Simulation summary

CdS3Sn2 (P-3m1, No. 164)
functional: SevenNet-l3i5 (machine-learned potential)
shear modulus (Hill average): 16.38 GPa
Young's modulus (Hill average): 45.14 GPa
elastic constant C11: 80.07 GPa
elastic constant C12: 53.55 GPa
elastic constant C13: 51.09 GPa
elastic constant C33: 82.65 GPa

Ti3AlN4 (R-3m)
functional: MACE-MPA-0 (machine-learned potential)
shear modulus (Hill average): 147.9 GPa
Young's modulus (Hill average): 367.4 GPa
elastic constant C11: 406.1 GPa
elastic constant C12: 131.9 GPa
elastic constant C13: 143.0 GPa
elastic constant C33: 495.9 GPa

Ge2PdRu (Pmc2_1, No. 26)
functional: PET-OMAD-S (machine-learned potential)
shear modulus (Hill average): 76.34 GPa
Young's modulus (Hill average): 198.3 GPa
Poisson's ratio (Hill average): 0.299
longitudinal speed of sound in a polycrystal: 5.223 km/s
transverse speed of sound in a polycrystal: 2.799 km/s
elastic Debye temperature: 377.1 K

cubic SZn
functional: Stillinger-Weber (force field)
shear modulus (Hill average): 21.84 GPa
Young's modulus (Hill average): 59.98 GPa
elastic constant C11: 104.5 GPa
elastic constant C12: 66.15 GPa
elastic constant C44: 23.80 GPa
Poisson's ratio (Hill average): 0.373
experimental value: shear modulus = 31.2 GPa (β), Young's modulus = 74.5 GPa (zinc blende), C11 = 104 GPa (cubic, single crystal), C12 = 66.6 GPa (zincblende), C44 = 46.3 GPa (zinc blende), Poisson's ratio = 0.28 (multispectral grade)

AlGaIn2P4 (P-42m, No. 111)
functional: MACE-MPA-0 (machine-learned potential)
shear modulus (Hill average): 38.14 GPa
Young's modulus (Hill average): 98.87 GPa
elastic constant C11: 115.7 GPa
elastic constant C12: 63.12 GPa
elastic constant C13: 63.88 GPa
elastic constant C33: 114.9 GPa

Mo3Ti (Cmmm, No. 65)
functional: SevenNet-l3i5 (machine-learned potential)
shear modulus (Hill average): 41.26 GPa
Young's modulus (Hill average): 116.5 GPa
Poisson's ratio (Hill average): 0.411
longitudinal speed of sound in a polycrystal: 5.605 km/s
transverse speed of sound in a polycrystal: 2.177 km/s
elastic Debye temperature: 291.6 K

S3Sb2 (R-3m, No. 166)
functional: PBE+D3(BJ)
shear modulus (Hill average): 25.42 GPa
Young's modulus (Hill average): 62.51 GPa
elastic constant C11: 101.3 GPa
elastic constant C12: 28.48 GPa
elastic constant C13: 20.57 GPa

Ge2La3N3O4 (I-4m2, No. 119)
functional: PET-OMAD-S (machine-learned potential)
shear modulus (Hill average): 104.8 GPa
Young's modulus (Hill average): 268.1 GPa
elastic constant C11: 336.7 GPa
elastic constant C12: 137.6 GPa
elastic constant C13: 135.6 GPa
elastic constant C33: 330.6 GPa

AuBiPdSn (P3m1, No. 156)
functional: PET-MAD-S 1.6 (machine-learned potential)
shear modulus (Hill average): 13.92 GPa
Young's modulus (Hill average): 39.38 GPa
elastic constant C11: 88.05 GPa
elastic constant C12: 68.64 GPa
elastic constant C13: 65.74 GPa
elastic constant C33: 122.7 GPa

Hf4Si6Ta5Zr (P3, No. 143)
functional: PET-OMat-S (machine-learned potential)
shear modulus (Hill average): 75.60 GPa
Young's modulus (Hill average): 195.2 GPa
elastic constant C11: 286.2 GPa
elastic constant C12: 124.2 GPa
elastic constant C13: 78.48 GPa
elastic constant C33: 271.2 GPa

AlP (R-3m, No. 166)
functional: GFN1-xTB (tight binding)
shear modulus (Hill average): 27.01 GPa
Young's modulus (Hill average): 69.62 GPa
elastic constant C11: 84.09 GPa
elastic constant C12: 30.39 GPa
elastic constant C13: 35.98 GPa
elastic constant C33: 135.3 GPa

ordered W0.5Mo0.5Se2 (P-6m2, No. 187)
functional: rev-vdW-DF2
shear modulus (Hill average): 36.41 GPa
Young's modulus (Hill average): 87.89 GPa
elastic constant C11: 184.0 GPa
elastic constant C12: 39.92 GPa
elastic constant C13: 11.68 GPa

AuGaO6Sn2 (R3, No. 146)
functional: SevenNet-0 (machine-learned potential)
shear modulus (Hill average): 28.29 GPa
Young's modulus (Hill average): 79.26 GPa
elastic constant C11: 237.3 GPa
elastic constant C12: 133.9 GPa
elastic constant C13: 86.87 GPa
elastic constant C33: 156.6 GPa

alpha-GeTe
functional: optB88-vdW
shear modulus (Hill average): 23.13 GPa
Young's modulus (Hill average): 56.69 GPa
elastic constant C11: 85.37 GPa
elastic constant C12: 19.64 GPa
elastic constant C13: 20.71 GPa
experimental value: shear modulus = 20 GPa (resonant ultrasound spectroscopy at room temperature), Young's modulus = 58.5 GPa (rhombohedral, ceramic, 300 K, derived from ultrasonic sound velocities)

AlGaSe3 (Cm, No. 8)
functional: SevenNet-0+D3(BJ) (machine-learned potential)
shear modulus (Hill average): 19.03 GPa
Young's modulus (Hill average): 51.35 GPa
Poisson's ratio (Hill average): 0.349
longitudinal speed of sound in a polycrystal: 4.050 km/s
transverse speed of sound in a polycrystal: 1.951 km/s
elastic Debye temperature: 232.5 K

O8SiSnZr2 (Cmm2, No. 35)
functional: SevenNet-0+D3(BJ) (machine-learned potential)
shear modulus (Hill average): 93.82 GPa
Young's modulus (Hill average): 245.4 GPa
Poisson's ratio (Hill average): 0.308
longitudinal speed of sound in a polycrystal: 7.849 km/s
transverse speed of sound in a polycrystal: 4.135 km/s
elastic Debye temperature: 609.3 K

AlF3 (Pm-3m, No. 221)
functional: r2SCAN+SOC
shear modulus (Hill average): 85.60 GPa
Young's modulus (Hill average): 213.6 GPa
elastic constant C11: 334.1 GPa
elastic constant C12: 44.44 GPa
elastic constant C44: 59.33 GPa
Poisson's ratio (Hill average): 0.247

CNRuTa (P3m1, No. 156)
functional: PET-OMat-S (machine-learned potential)
shear modulus (Hill average): 48.00 GPa
Young's modulus (Hill average): 135.1 GPa
elastic constant C11: 311.5 GPa
elastic constant C12: 180.9 GPa
elastic constant C13: 185.4 GPa
elastic constant C33: 521.6 GPa

Al (Fm-3m, No. 225)
functional: MACE-MPA-0 (machine-learned potential)
shear modulus (Hill average): 27.56 GPa
Young's modulus (Hill average): 74.33 GPa
elastic constant C11: 115.0 GPa
elastic constant C12: 65.05 GPa
elastic constant C44: 29.42 GPa
experimental value: shear modulus = 26.5 GPa (298 K), Young's modulus = 69 GPa (293 K), C11 = 108.2 GPa (fcc), C12 = 61.3 GPa (cubic, single crystal, 298 K), C44 = 28.3 GPa (at room temperature, on a single crystal)

InLi2Sn (Fm-3m, No. 225), 2 GPa
functional: LDA
shear modulus (Hill average): 25.61 GPa
Young's modulus (Hill average): 66.43 GPa
elastic constant C11: 68.86 GPa
elastic constant C12: 47.46 GPa
elastic constant C44: 45.30 GPa
Poisson's ratio (Hill average): 0.297

ordered In0.75Al0.25As (Pmm2, No. 25)
functional: r2SCAN+D3(BJ)
shear modulus (Hill average): 32.84 GPa
Young's modulus (Hill average): 84.30 GPa
Poisson's ratio (Hill average): 0.284
Vickers hardness (empirical estimate): 4.959 GPa
longitudinal speed of sound in a polycrystal: 4.548 km/s

Mg3NiSi2O8 (Pmc21)
functional: rigid-ion Morse (force field)
shear modulus (Hill average): 62.72 GPa
Young's modulus (Hill average): 161.4 GPa
Poisson's ratio (Hill average): 0.287
longitudinal speed of sound in a polycrystal: 7.668 km/s
transverse speed of sound in a polycrystal: 4.194 km/s
elastic Debye temperature: 635.8 K

GeSi3 (P3m1)
functional: LDA
shear modulus (Hill average): 63.50 GPa
Young's modulus (Hill average): 154.7 GPa
elastic constant C11: 187.1 GPa
elastic constant C12: 50.58 GPa
elastic constant C13: 33.42 GPa

Ga2PAs (P-4m2), on the lattice of Al2PAs
functional: PET-MAD-S 1.6 (machine-learned potential)
shear modulus (Hill average): 44.55 GPa
Young's modulus (Hill average): 109.4 GPa
elastic constant C11: 134.5 GPa
elastic constant C12: 20.32 GPa
elastic constant C13: 46.48 GPa
elastic constant C33: 107.4 GPa

As3LaO9 (C222_1, No. 20)
functional: SevenNet-l3i5 (machine-learned potential)
shear modulus (Hill average): 19.52 GPa
Young's modulus (Hill average): 51.82 GPa
Poisson's ratio (Hill average): 0.327
longitudinal speed of sound in a polycrystal: 4.365 km/s
transverse speed of sound in a polycrystal: 2.212 km/s
elastic Debye temperature: 291.4 K

GeMgO3 (R32, No. 155)
functional: MACE-MPA-0 (machine-learned potential)
shear modulus (Hill average): 92.53 GPa
Young's modulus (Hill average): 233.9 GPa
elastic constant C11: 291.7 GPa
elastic constant C12: 117.5 GPa
elastic constant C13: 87.18 GPa
elastic constant C33: 317.2 GPa

CTa (Fm-3m, No. 225), constrained to the VC lattice
functional: MACE-MPA-0 (machine-learned potential)
shear modulus (Hill average): 396.1 GPa
Young's modulus (Hill average): 998.5 GPa
elastic constant C11: 1528 GPa
elastic constant C12: 278.2 GPa
elastic constant C44: 289.4 GPa
Poisson's ratio (Hill average): 0.261
experimental value: unstrained CTa (B1, Fm-3m): shear modulus = 220 GPa (300 K); unstrained CTa (face centered cubic, Fm-3m): Poisson's ratio = 0.24; unstrained CTa (face-centered cubic, Fm-3m): Young's modulus = 537 GPa

Li3SbS4 (P-43m)
functional: LDA
shear modulus (Hill average): 5.69 GPa
Young's modulus (Hill average): 14.41 GPa
elastic constant C11: 26.34 GPa
elastic constant C12: 2.19 GPa
elastic constant C44: 3.26 GPa

AlO3Sc (R-3, No. 148), ordered R3 structure with 64% unlike-atom pairs
functional: rigid-ion Morse (force field)
shear modulus (Hill average): 109.7 GPa
Young's modulus (Hill average): 285.2 GPa
highest zone-centre vibration of the computed cell: 857.3 cm⁻¹
energy relative to the R3c order: -9.622 meV/atom
experimental value: AlO3Sc (perovskite, Pnma): shear modulus = 140 GPa (isotropic aggregate value)

HgCdS2 (P3m1)
functional: LDA
shear modulus (Hill average): 16.20 GPa
Young's modulus (Hill average): 45.47 GPa
elastic constant C11: 103.9 GPa
elastic constant C12: 72.82 GPa
elastic constant C13: 61.16 GPa
elastic constant C33: 109.8 GPa

HfMn2O9Sr3 (P4mm, No. 99)
functional: PET-OMat-S (machine-learned potential)
shear modulus (Hill average): 92.28 GPa
Young's modulus (Hill average): 225.4 GPa
elastic constant C11: 265.0 GPa
elastic constant C12: 67.62 GPa
elastic constant C13: 63.59 GPa
elastic constant C33: 294.1 GPa

wurtzite InSb
functional: LDA
shear modulus (Hill average): 21.80 GPa
Young's modulus (Hill average): 56.54 GPa
elastic constant C11: 77.73 GPa
elastic constant C12: 33.95 GPa
elastic constant C13: 25.54 GPa
elastic constant C33: 91.42 GPa
experimental value: InSb (F-43m): shear modulus = 22.1 GPa (isotropic average of measured elastic constants); InSb (zincblende, F-43m): Young's modulus = 61.9 GPa (isotropic polycrystal average)